Simulation summary

sodium nickel iron oxide (Na2NiFeO4) (C2/m) was studied in r²SCAN+U (remark: the magnetic order is undecided), where its largest local moment equals 4.01 Bohr magnetons, its saturation magnetic polarisation J_s equals 0.86 T and its magnetic energy difference ΔE = E_other − E_FM (lowest-energy other order) equals 0.0 meV per magnetic atom.

chromium fluoride (Cr2F5) (C2/c) was studied in r²SCAN+rVV10, where its largest local moment equals 3.02 Bohr magnetons, its saturation magnetic polarisation J_s equals 0.00 T and its magnetic energy difference ΔE = E_other − E_FM (lowest-energy other order) equals -9 meV per magnetic atom. When it is measured, the ordered moment is 3.59 μB (for Cr, 2 K, neutron powder diffraction).

Rb2FeI2Br2 (P2) was studied in r²SCAN+U (remark: the magnetic order is undecided), where its largest local moment equals 3.60 Bohr magnetons, its saturation magnetic polarisation J_s equals 0.13 T and its magnetic energy difference ΔE = E_other − E_FM (lowest-energy other order) equals 0.0 meV per magnetic atom.

Mn2O2(SeO3) (P2_1/m) was studied in r²SCAN+U+rVV10, where its largest local moment equals 3.27 Bohr magnetons, its saturation magnetic polarisation J_s equals 0.00 T and its magnetic energy difference ΔE = E_other − E_FM (lowest-energy other order) equals -55 meV per magnetic atom.

potassium molybdenum chloride (K2MoCl6) (Fm-3m) was studied in DFT (PBE), where its largest local moment equals 1.34 Bohr magnetons, its saturation magnetic polarisation J_s equals 0.09 T, its magnitude of the spin polarisation of the Fermi-level density of states equals 100 % and its magnetic energy difference ΔE = E_other − E_FM (lowest-energy other order) equals 32 meV per magnetic atom.

tetragonal Fe2B (I4/mcm) was studied in r2SCAN meta-GGA, where its largest local moment equals 2.45 Bohr magnetons, its saturation magnetic polarisation J_s equals 1.97 T and its magnitude of the spin polarisation of the Fermi-level density of states equals 58 %. In the lab, Fe2B (I4/mcm) shows an ordered moment of 1.9 μB (tetragonal CuAl2-type, for Fe) and a saturation magnetisation of 1.51 T (293 K).

manganese vanadium oxide (MnV2O7) (C2) was studied in r²SCAN+U, where its largest local moment equals 2.52 Bohr magnetons, its saturation magnetic polarisation J_s equals 0.00 T and its magnetic energy difference ΔE = E_other − E_FM (lowest-energy other order) equals -2 meV per magnetic atom.

intermetallic Gd2Al7 (Imma) was studied in r2SCAN meta-GGA, where its largest local moment equals 7.17 Bohr magnetons, its saturation magnetic polarisation J_s equals 0.00 T, its magnitude of the spin polarisation of the Fermi-level density of states equals 0.0 % and its magnetic energy difference ΔE = E_other − E_FM (lowest-energy other order) equals -35 meV per magnetic atom.

Within r2SCAN meta-GGA, vanadium aluminum germanide (V6AlGe) (Pm-3) is found to have a largest local moment of 0.29 Bohr magnetons, a saturation magnetic polarisation J_s of 0.26 T and a magnitude of the spin polarisation of the Fermi-level density of states of 25 %.

intermetallic Fe7Al (Im-3m) was studied in DFT (PBE), where its largest local moment equals 2.45 Bohr magnetons, its saturation magnetic polarisation J_s equals 1.98 T, its magnitude of the spin polarisation of the Fermi-level density of states equals 12 % and its magnetic energy difference ΔE = E_other − E_FM (lowest-energy other order) equals 134 meV per magnetic atom.

KLaNbMoO6 (C2/m) was studied in HSE06 hybrid DFT, where its largest local moment equals 1.50 Bohr magnetons and its saturation magnetic polarisation J_s equals 0.00 T.

Within r2SCAN meta-GGA, VFeCoGe (F-43m) is found to have a largest local moment of 1.21 Bohr magnetons, a saturation magnetic polarisation J_s of 0.50 T, a magnitude of the spin polarisation of the Fermi-level density of states of 90 % and a magnetic energy difference ΔE = E_other − E_FM (lowest-energy other order) of 15 meV per magnetic atom. Experimentally, VFeCoGe (alloy, Im-3m) has a saturation moment per atom of 0.4481 μB (100 K, magnetization isotherm to 3 T).

manganese chromium sulfide (MnCrS2) (Pmma) was studied in r2SCAN meta-GGA, where its largest local moment equals 4.23 Bohr magnetons, its saturation magnetic polarisation J_s equals 0.00 T and its magnetic energy difference ΔE = E_other − E_FM (lowest-energy other order) equals -129 meV per magnetic atom.

nickel hafnium fluoride (NiHfF6) (R-3) was studied in r²SCAN+U, where its largest local moment equals 1.77 Bohr magnetons, its saturation magnetic polarisation J_s equals 0.00 T and its magnetic energy difference ΔE = E_other − E_FM (lowest-energy other order) equals -1 meV per magnetic atom.

Within r²SCAN+U, diaspore-type Fe(OH)F is found to have a largest local moment of 3.48 Bohr magnetons, a saturation magnetic polarisation J_s of 0.00 T and a magnetic energy difference ΔE = E_other − E_FM (lowest-energy other order) of -8 meV per magnetic atom.

copper aluminum fluoride (CuAlF5) (Pmma) was studied in r2SCAN meta-GGA, where its largest local moment equals 0.75 Bohr magnetons, its saturation magnetic polarisation J_s equals 0.00 T and its magnetic energy difference ΔE = E_other − E_FM (lowest-energy other order) equals -47 meV per magnetic atom.

Within r2SCAN meta-GGA, alpha-UB2C is found to have a largest local moment of 1.46 Bohr magnetons, a saturation magnetic polarisation J_s of 0.00 T, a magnitude of the spin polarisation of the Fermi-level density of states of 0.0 % and a magnetic energy difference ΔE = E_other − E_FM (lowest-energy other order) of -60 meV per magnetic atom.

Within r2SCAN meta-GGA, Mn2FeSbO6 (R3) is found to have a largest local moment of 4.07 Bohr magnetons, a saturation magnetic polarisation J_s of 0.52 T and a magnetic energy difference ΔE = E_other − E_FM (lowest-energy other order) of -175 meV per magnetic atom. In the lab, Mn2FeSbO6 (ilmenite-type, Fe/Sb disordered, R-3) shows a saturation moment per atom of 0.435 μB (ceramic, 10 K, SQUID magnetometry).

cesium cobalt sulfide (Cs2CoS3) (C2/m) was studied in r2SCAN meta-GGA, where its largest local moment equals 2.40 Bohr magnetons, its saturation magnetic polarisation J_s equals 0.00 T and its magnetic energy difference ΔE = E_other − E_FM (lowest-energy other order) equals -107 meV per magnetic atom.

Within DFT (PBE), EuRh2Be3 (P6/mmm) is found to have a largest local moment of 6.69 Bohr magnetons, a saturation magnetic polarisation J_s of 0.96 T, a magnitude of the spin polarisation of the Fermi-level density of states of 66 % and a magnetic energy difference ΔE = E_other − E_FM (lowest-energy other order) of 5 meV per magnetic atom.

Within r2SCAN meta-GGA, gadolinium tungsten nitride (GdW2N4) (Pc) is found to have a largest local moment of 6.83 Bohr magnetons, a saturation magnetic polarisation J_s of 0.00 T, a magnitude of the spin polarisation of the Fermi-level density of states of 0.0 % and a magnetic energy difference ΔE = E_other − E_FM (lowest-energy other order) of -1 meV per magnetic atom.

magnesium iron rhodium sulfide (Mg2FeRh3S8) (R3m) was studied in r2SCAN meta-GGA, where its largest local moment equals 3.49 Bohr magnetons, its saturation magnetic polarisation J_s equals 0.00 T and its magnetic energy difference ΔE = E_other − E_FM (lowest-energy other order) equals -15.5 meV per magnetic atom.

Within r²SCAN+U, delafossite CuCrO2 is found to have a largest local moment of 2.44 Bohr magnetons, a saturation magnetic polarisation J_s of 0.00 T and a magnetic energy difference ΔE = E_other − E_FM (lowest-energy other order) of -6 meV per magnetic atom. When CuCrO2 (R-3m) is measured, the ordered moment is 2.8 μB (for Cr, give or take 0.2, the largest moment of an elliptical helix, at 5 K, by neutron diffraction, on a single crystal).

nickel chloride (NiCl2) (R-3m) was studied in HSE06 hybrid DFT, where its largest local moment equals 1.68 Bohr magnetons and its saturation magnetic polarisation J_s equals 0.00 T. Experiment gives it an ordered moment of 2.11 μB (for Ni).

Within r²SCAN+U, Co2O3 (R-3) is found to have a largest local moment of 2.93 Bohr magnetons and a saturation magnetic polarisation J_s of 1.01 T.

Within r²SCAN+U, Co4OCl6 (F-43m) is found to have a largest local moment of 2.49 Bohr magnetons, a saturation magnetic polarisation J_s of 0.00 T and a magnetic energy difference ΔE = E_other − E_FM (lowest-energy other order) of -35.5 meV per magnetic atom.

zinc iron gallium selenide (ZnFeGaSe4) (I-4) was studied in r2SCAN meta-GGA, where its largest local moment equals 3.61 Bohr magnetons, its saturation magnetic polarisation J_s equals 0.00 T and its magnetic energy difference ΔE = E_other − E_FM (lowest-energy other order) equals -65 meV per magnetic atom.

iron rhenium oxide (FeReO4) (I4_1md) was studied in r²SCAN+U, where its largest local moment equals 3.90 Bohr magnetons, its saturation magnetic polarisation J_s equals 0.54 T, its magnitude of the spin polarisation of the Fermi-level density of states equals 100 % and its magnetic energy difference ΔE = E_other − E_FM (lowest-energy other order) equals 42 meV per magnetic atom.

potassium lanthanum vanadium oxide (KLaVO4) (P4/nmm) was studied in r²SCAN+U, where its largest local moment equals 0.70 Bohr magnetons, its saturation magnetic polarisation J_s equals 0.00 T and its magnetic energy difference ΔE = E_other − E_FM (lowest-energy other order) equals -56 meV per magnetic atom.

manganese nickel carbide (Mn3NiC) (P-4m2) was studied in DFT (PBE), where its largest local moment equals 2.16 Bohr magnetons, its saturation magnetic polarisation J_s equals 0.00 T, its magnitude of the spin polarisation of the Fermi-level density of states equals 0.0 % and its magnetic energy difference ΔE = E_other − E_FM (lowest-energy other order) equals -65 meV per magnetic atom.

iron platinum germanide (Fe2PtGe) (F-43m) was studied in r2SCAN meta-GGA, where its largest local moment equals 3.07 Bohr magnetons, its saturation magnetic polarisation J_s equals 1.24 T, its magnitude of the spin polarisation of the Fermi-level density of states equals 9 % and its magnetic energy difference ΔE = E_other − E_FM (lowest-energy other order) equals 82 meV per magnetic atom.

Within r²SCAN+U, SrLaCoFeO6 (R-3) is found to have a largest local moment of 3.73 Bohr magnetons, a saturation magnetic polarisation J_s of 0.61 T and a magnetic energy difference ΔE = E_other − E_FM (lowest-energy other order) of 58 meV per magnetic atom.